Calculated properties

tetragonal Au2Hf in I4/mmm, No. 139 / B3LYP / volume per atom: 19 Å3/atom
beta-brass (ZnCu) in Pm-3m, No. 221 / r2SCANh / TD: 321 K [expt.: Debye temperature 288 K (from elastic constants, low-temperature elastic constants)]
monoclinic Li6Rb5B11O22 in C2, No. 5, r²SCAN-relaxed geometry / G₀W₀@r2SCAN / computed band-gap energy: 7.7 eV
tetragonal VCeO4 in I4_1/amd, No. 141 / PBE+U / m_spin(Ce): 0.72 μB
argyrodite (Ag8GeS6), r²SCAN-relaxed geometry / HSE06 / computed band-gap energy: 1.6 eV [expt.: band gap 1.39 eV (single crystal, photocurrent quantum yield spectra)]
Ba3V2O8 in R-3m / optB88-vdW / length of lattice vector a: 5.793 Å / lattice parameter c: 21.374 Å [expt.: a = 5.791, c = 21.321 Å (diffraction)]
elpasolite BiAgCs2Br6 / AM05 / bulk modulus B: 22 GPa [expt.: bulk modulus 27.3 GPa]
α-KHF2 in I4/mcm / AM05 / length of lattice vector a: 5.710 Å / lattice parameter c: 6.883 Å [expt.: a = 5.668, c = 6.801 Å (X-ray diffraction)]